Calculated properties

Compound; Symmetry; Method; Calculated band gap [eV]; expt.
B2 N1 P1; C2/m, #12; rev-vdW-DF2; 0.43; -
chalcopyrite LGSe; -; PBEsol; 2.12; band gap 3.4 eV (powder, optical band gap)